Computed values

MACE-MPA-0 (machine-learned potential) run on Ge4S2SeTe in R3m (remark: doubtful: the cell's symmetry or starting geometry may have kept it from a lower structure) finished: mean atomic volume = 22.4 A^3/atom
r2SCAN+SOC run on rhombohedral Zn4AgAu3 in R-3m, pressurized to 10 GPa finished: mean atomic volume = 14.5 A^3/atom
r2SCAN run on hexagonal AlNi2Y in P63/mmc finished: mean atomic volume = 16.5 A^3/atom
r2SCAN+D3(BJ) run on ErSBr in Pmmn finished: mean atomic volume = 28.5 A^3/atom
PET-OMat-S (machine-learned potential) run on tetragonal Al2SrS4 in I422, +0.8% equibiaxial strain in (110) finished: mean atomic volume = 24.3 A^3/atom
PET-MAD-S 1.6 (machine-learned potential) run on monoclinic GaIn3P3As in Cm, -2.4% equibiaxial strain in (001) finished: mean atomic volume = 24.3 A^3/atom
PBEsol run on rhombohedral Al6BP7 in R3m finished: mean atomic volume = 19.2 A^3/atom
r2SCAN run on CaZn7O8 in P3m1, +0.75% biaxial strain in the (10-10) plane finished: mean atomic volume = 12.5 A^3/atom
r2SCAN run on VGa in Cmcm finished: mean atomic volume = 13.9 A^3/atom
PBEsol run on orthorhombic AlGa2InSb4 in Amm2 finished: mean atomic volume = 30.2 A^3/atom
HSE06 run on tetragonal Ca2SrNSb in P4/mmm finished: mean atomic volume = 24.5 A^3/atom
optB88-vdW run on MoCu4Al in Cmmm finished: mean atomic volume = 13.1 A^3/atom
PBEsol+D3(BJ) run on hexagonal SnGa in P-6m2 finished: mean atomic volume = 21.5 A^3/atom
PET-OMat-S (machine-learned potential) run on YPd2As2 in P-3m1 finished: mean atomic volume = 20.1 A^3/atom
PBEsol run on cubic Y3ZnC in Pm-3m finished: mean atomic volume = 22.4 A^3/atom
vdW-DF-cx run on tetragonal InV2 in I4/mmm, uniaxial [001] strain of +1.5% finished: mean atomic volume = 15.9 A^3/atom
TM run on LaRhAs in P63/mmc finished: mean atomic volume = 21.5 A^3/atom [observed: LaRhAs (I41md): volume 21.84 Å³/atom (diffraction)]
r2SCAN run on orthorhombic NbTiB4 in Pmma, periodic 2/2 multilayer finished: mean atomic volume = 8.9 A^3/atom
WC run on CuInSSe in I212121, -2.25% uniaxial strain along [001] finished: mean atomic volume = 22.3 A^3/atom
PBEsol run on TiRu2NiAl2 in Cmmm finished: mean atomic volume = 13.1 A^3/atom
PET-OMAD-S (machine-learned potential) run on HT-PtTiGe in Pnma finished: mean atomic volume = 15.3 A^3/atom
HSE06+D3(BJ) run on trigonal Zr3S4Te2 in P3m1, -1% equibiaxial strain in (0001) finished: mean atomic volume = 23.2 A^3/atom
MS0 run on rhombohedral GaLuO3 in R-3c finished: mean atomic volume = 10.7 A^3/atom
PBEsol run on CuAg3 in Pm-3m finished: mean atomic volume = 15.4 A^3/atom
MACE-MPA-0 (machine-learned potential) run on monoclinic Ga3Cu6Sr2Ba in C2/m finished: mean atomic volume = 22.2 A^3/atom
r2SCAN0 run on monoclinic Tl2KRbBr2Cl2 in P2/m finished: mean atomic volume = 36.0 A^3/atom
r2SCAN run on cubic ordered ScAl0.5Ga0.5 in Fm-3m finished: mean atomic volume = 18.9 A^3/atom
r2SCAN run on monoclinic BaAuNaTeSe in P2 finished: mean atomic volume = 33.0 A^3/atom
r2SCAN+rVV10 run on tetragonal Ta2SrO6 in P4/mmm finished: mean atomic volume = 13.6 A^3/atom [observed: Ta2SrO6 (Pnma): volume 13.12 Å³/atom (diffraction)]
PBEsol run on hexagonal BaNa2 in P63/mmc finished: mean atomic volume = 43.6 A^3/atom [observed: volume 47.33 Å³/atom (diffraction)]
PET-OMAD-S (machine-learned potential) run on orthorhombic ordered Ta0.5Nb0.5Pd2 in Pmmm finished: mean atomic volume = 15.3 A^3/atom
PET-MAD-S 1.6 (machine-learned potential) run on monoclinic W2VN3 in Cm finished: mean atomic volume = 9.7 A^3/atom